DFT results

DFT (PBE) gives TiIrSi₂ (P2₁/m) (+2% biaxial strain in the (001) plane) a density of states within about 0.2 eV of the Fermi energy of 0.509 states/eV per atom. DFT (PBEsol) gives InSn (P6₃/mmc) (remark: doubtful: the k-mesh, or the interpolation on it, may be too coarse) a density of states within about 0.2 eV of the Fermi energy of 0.546 states/eV per atom and a mean carrier speed at the Fermi energy of 10.82 10⁵ m/s. DFT (PBE) predicts that LuAu (Pm3̄m) (on the lattice of MgAu) has a density of states within about 0.2 eV of the Fermi energy of 0.500 states/eV per atom and a mean carrier speed at the Fermi energy of 7.116 10⁵ m/s. DFT (r2SCAN) gives Ni₂AgCuSn₄ (P2/m) a density of states within about 0.2 eV of the Fermi energy of 0.389 states/eV per atom. DFT (PBEsol) gives Ti4Ru5Ni (P4/mmm) (-1.5% biaxial strain in the (110) plane, other dimensions held) a density of states within about 0.2 eV of the Fermi energy of 0.784 states/eV per atom, a spin polarization P close to the Fermi level of -10.22 %, a maximum spin magnetic moment on a single atom of 0.542 Bohr magnetons, an E_strained − E_unstrained of 11.21 meV atom⁻¹ and an avg. in-plane stress (+ = tension) of -8.988 GPa. DFT (LDA) gives Mn₂PAs (P6̄m2) a density of states within about 0.2 eV of the Fermi energy of 0.707 states/eV per atom, a mean carrier speed at the Fermi energy of 3.278 10⁵ m/s, a spin polarization P close to the Fermi level of -15.90 % and a maximum spin magnetic moment on a single atom of 2.408 Bohr magnetons. PBE+D3(BJ) predicts that ScSbSeTe2 (R3m) (remark: doubtful) has a density of states within about 0.2 eV of the Fermi energy of 0.022 states/eV per atom. DFT (PBEsol) gives PbTaTe3 (P63/mmc) (at 3 GPa) a density of states within about 0.2 eV of the Fermi energy of 0.552 states/eV per atom. DFT (PBEsol) predicts that InGa₂PBi₂ (I4̄m2) has a density of states within about 0.2 eV of the Fermi energy of 0.150 states/eV per atom. LAK predicts that fcc titanium has a density of states within about 0.2 eV of the Fermi energy of 1.484 states/eV per atom, a mean carrier speed at the Fermi energy of 3.339 10⁵ m/s, a G_Hill of 44.11 GPa, a Young's modulus (Voigt–Reuss–Hill average) of 116.5 GPa, a C11 of 135.7 GPa and a C12 of 93.86 GPa. In the lab, Ti (P63/mmc) shows a shear modulus of 44 GPa and a Young's modulus of 120 GPa (polycrystal, 99.4 wt.% purity). DFT (PBE) predicts that fluorite-type nickel disilicide (-1.5% uniaxial strain along [001]) has a density of states within about 0.2 eV of the Fermi energy of 0.297 states/eV per atom, a mean carrier speed at the Fermi energy of 6.894 10⁵ m/s, an E_strained − E_unstrained of 0.560 meV atom⁻¹ and a uniaxial stress (+ tensile, − compressive) of -0.938 GPa. DFT (PBE) gives MoW (Cmm2) a density of states within about 0.2 eV of the Fermi energy of 0.550 states/eV per atom. DFT (PBEsol) gives WRu (P-6m2) a density of states within about 0.2 eV of the Fermi energy of 0.791 states/eV per atom, a mean carrier speed at the Fermi energy of 5.152 10⁵ m/s, a G_Hill of 132.4 GPa, a Young's modulus (Voigt–Reuss–Hill average) of 349.8 GPa, a C11 of 506.9 GPa and a C12 of 278.8 GPa. DFT (PBE) predicts that BaMnCu2 (P4/mmm) has a density of states within about 0.2 eV of the Fermi energy of 0.656 states/eV per atom, a mean carrier speed at the Fermi energy of 4.485 10⁵ m/s, a spin polarization P close to the Fermi level of -32.68 % and a maximum spin magnetic moment on a single atom of 3.640 Bohr magnetons. DFT (LDA) gives NaBi₂ (Fd3̄m) (remark: doubtful) a density of states within about 0.2 eV of the Fermi energy of 0.635 states/eV per atom. DFT (PBEsol) predicts that CrMoN₂ (P3m1) has a density of states within about 0.2 eV of the Fermi energy of 0.597 states/eV per atom and a spin polarization P close to the Fermi level of 40.14 %. DFT (PBEsol) gives Pd₄GeSi (C2/m) a density of states within about 0.2 eV of the Fermi energy of 0.347 states/eV per atom. DFT (r2SCAN) predicts that WHfS₂Te₂ (P6̄m2) has a density of states within about 0.2 eV of the Fermi energy of 0.317 states/eV per atom. DFT (r2SCAN) gives LiZrNbAu (Pmm2) a density of states within about 0.2 eV of the Fermi energy of 0.740 states/eV per atom. rev-vdW-DF2 predicts that Nb₂VRe (P2/m) has a density of states within about 0.2 eV of the Fermi energy of 0.744 states/eV per atom and a mean carrier speed at the Fermi energy of 5.139 10⁵ m/s. DFT (PBE) predicts that PrHg2 (P6/mmm) (remark: not the ground state; doubtful) has a density of states within about 0.2 eV of the Fermi energy of 2.950 states/eV per atom, a mean carrier speed at the Fermi energy of 0.967 10⁵ m/s and a spin polarization P close to the Fermi level of 84.30 %. DFT (PBEsol) gives RbCuVN₂ (P4̄m2) (on the lattice of KCuVN2) a density of states within about 0.2 eV of the Fermi energy of 0.415 states/eV per atom, a spin polarization P close to the Fermi level of 41.42 % and a maximum spin magnetic moment on a single atom of 0.642 Bohr magnetons. DFT (PBE) predicts that W (Im-3m) has a density of states within about 0.2 eV of the Fermi energy of 0.451 states/eV per atom and a mean carrier speed at the Fermi energy of 8.192 10⁵ m/s. DFT (LDA) predicts that Cu₂NF (P4̄m2) has a density of states within about 0.2 eV of the Fermi energy of 0.328 states/eV per atom and a mean carrier speed at the Fermi energy of 3.506 10⁵ m/s. vdW-DF-C09 predicts that HfPtCl₆ (P312) (at 3 GPa) has a density of states within about 0.2 eV of the Fermi energy of 0.810 states/eV per atom. optB88-vdW predicts that TiCo (P6̄m2) has a density of states within about 0.2 eV of the Fermi energy of 1.333 states/eV per atom and a mean carrier speed at the Fermi energy of 2.241 10⁵ m/s. LAK gives NbTaSi₂ (Pmmm) (on the lattice of VTaSi2) a density of states within about 0.2 eV of the Fermi energy of 0.405 states/eV per atom and a mean carrier speed at the Fermi energy of 8.308 10⁵ m/s. DFT (PBEsol) gives IrCo₅ (C2/m) (+0.5% uniaxial strain along [100]) a density of states within about 0.2 eV of the Fermi energy of 1.370 states/eV per atom, a spin polarization P close to the Fermi level of -37.46 %, a maximum spin magnetic moment on a single atom of 1.756 Bohr magnetons, an E_strained − E_unstrained of 0.270 meV atom⁻¹ and a uniaxial stress (+ tensile, − compressive) of 1.864 GPa. LDA (VWN) predicts that TiZr₂NbSi₄ (Pmm2) has a density of states within about 0.2 eV of the Fermi energy of 0.534 states/eV per atom. DFT (r2SCAN) predicts that Ti₄MoAl₃ (Cm) (-3% biaxial strain in the (100) plane) (remark: doubtful: the average over energy may be far from the value at the Fermi level itself, and can even change the other way) has a density of states within about 0.2 eV of the Fermi energy of 0.785 states/eV per atom. DFT (LDA) predicts that manganese(II) telluride (P6₃/mmc) (+1.5% biaxial strain in the (11-20) plane) has a density of states within about 0.2 eV of the Fermi energy of 0.474 states/eV per atom, a mean carrier speed at the Fermi energy of 2.850 10⁵ m/s and a maximum spin magnetic moment on a single atom of 3.559 Bohr magnetons. As measured, unstrained MnTe (hexagonal NiAs type, P63/mmc) has an ordered moment of 4.8 μB (for Mn, neutron diffraction). rSCAN gives MgCu₂ (P6/mmm) (remark: doubtful) a density of states within about 0.2 eV of the Fermi energy of 0.370 states/eV per atom and a mean carrier speed at the Fermi energy of 9.246 10⁵ m/s.